Simulation summary

Crystal	Space group	System	Method	Result	measured
Pb2TiSiO6	No. 123	-	WC	theoretical lowest direct bandgap 0.948 eV	-
ordered Sc0.5In0.5N	No. 160	-0.75% [0001] uniaxial strain	evGW@r²SCAN	theoretical lowest direct bandgap 2.414 eV	-
zinc silicate phase III	-	shear strain of +1.5% between the [001] and [010] directions	N12	theoretical lowest direct bandgap 3.311 eV	unstrained Zn2SiO4 (willemite, R-3): band gap = 5.4 eV
Mg4SnZnO6	No. 164	-	HSE06	theoretical lowest direct bandgap 1.458 eV; median photon energy hν for optical transitions 4.924 eV	-
Na3BiS4	I-43m	-	M05-2X	theoretical lowest direct bandgap 4.472 eV	-
palmierite-type strontium orthovanadate	-	+3% biaxial strain parallel to (10-10)	HSE06	theoretical lowest direct bandgap 5.418 eV	unstrained Sr3V2O8 (rhombohedral, R-3m): optical gap = 3.85 eV (fundamental absorption boundary, optical absorption)
gallium tantalate (GaTaO4)	No. 65	+1% [010] uniaxial strain	PBEsol	theoretical lowest direct bandgap 2.074 eV	-
α-beryllium sulphate	-	external pressure of 3 GPa	PBE0@PBE	theoretical lowest direct bandgap 10.47 eV	-
cinnabar (HgS)	P3221	-0.8% biaxial strain in the (11-20) plane	HSE06+D3(BJ)	theoretical lowest direct bandgap 2.121 eV; strain energy 0.555 meV per atom; mean in-plane stress (negative in compression) -0.481 GPa	unstrained HgS (P3121): band gap = 2.0 eV (red form)
Cs3NaS	No. 221	-	B3PW91	theoretical lowest direct bandgap 1.440 eV	-
Sc2InGaN4	No. 10	-	r²SCAN	theoretical lowest direct bandgap 2.248 eV	-
Ca2PF	No. 59	-	evGW0@r²SCAN	theoretical lowest direct bandgap 2.650 eV	-
ordered Mg0.5Zn0.5Te	No. 122	-1% biaxial strain parallel to (110)	SG4	theoretical lowest direct bandgap 1.804 eV	-
CsMg4PAs2	No. 123	+1% biaxial strain parallel to (100)	HSE06	theoretical lowest direct bandgap 2.030 eV; strain energy 1.133 meV per atom; mean in-plane stress (negative in compression) 0.674 GPa	-
LiLu2NbO6	No. 146	-	LDA	theoretical lowest direct bandgap 3.778 eV	-
ordered Ga0.4Al0.6P	No. 8	-	HSE06	theoretical lowest direct bandgap 2.785 eV	-
Cs2HfBr5I	No. 107	+1% [110] uniaxial strain	r²SCANh	theoretical lowest direct bandgap 3.790 eV	-
silver aluminium selenide (AgAlSe2)	No. 166	-	HSE06	theoretical lowest direct bandgap 1.299 eV	AgAlSe2 (chalcopyrite, I-42d): band gap = 2.55 eV
Lu2OSeF2	No. 166	-2% biaxial strain parallel to (11-20)	HSE12+SOC	theoretical lowest direct bandgap 4.114 eV	-
Hg3Al3Sb3SO2	No. 8	-	HSEsol	theoretical lowest direct bandgap 0.944 eV; hole conductivity effective mass (directional harmonic mean) 0.284 m0	-
CdZn6S7	No. 160	shear strain of +5.4% between the [11-20] and [0001] directions	PBEsol	theoretical lowest direct bandgap 1.536 eV	-
ordered ZnSe0.75Te0.25	No. 156	-	revPBE0	theoretical lowest direct bandgap 2.262 eV	-
SiO2	C2	-1.5% uniaxial strain along [100]	PBE0	theoretical lowest direct bandgap 8.355 eV	unstrained SiO2 (P42/mnm): optical gap = 8.75 eV (single crystal, 290 K, optical absorption threshold)
zinc-blende cadmium sulphide	-	-	QSGW	theoretical lowest direct bandgap 2.636 eV	band gap = 2.42 eV (sphalerite, 298 K)
InGeSbSe4	No. 160	shear strain of +2.25% between the [11-20] and [0001] directions	HSE06	theoretical lowest direct bandgap 0.259 eV	-
LaScN2	No. 160	-	HSE03	theoretical lowest direct bandgap 0.606 eV	-
potassium fluorozirconate (K2ZrF6)	No. 162	-	r²SCAN+D3(BJ)-ATM	theoretical lowest direct bandgap 7.807 eV	-
Ca3Ta2O8	C2/m	-	AM05	theoretical lowest direct bandgap 4.441 eV	-
Rb2MgCdF6	No. 225	+0.75% biaxial strain parallel to (001)	vdW-DF-C09	theoretical lowest direct bandgap 5.093 eV	-
NaBSiS4	No. 82	-	r²SCAN	theoretical lowest direct bandgap 3.971 eV	-
Be2Mg2OTe3	No. 115	-	mBJ	theoretical lowest direct bandgap 1.941 eV	-
BaZnCO3F2	P63/m	-	HSE06	theoretical lowest direct bandgap 7.202 eV	-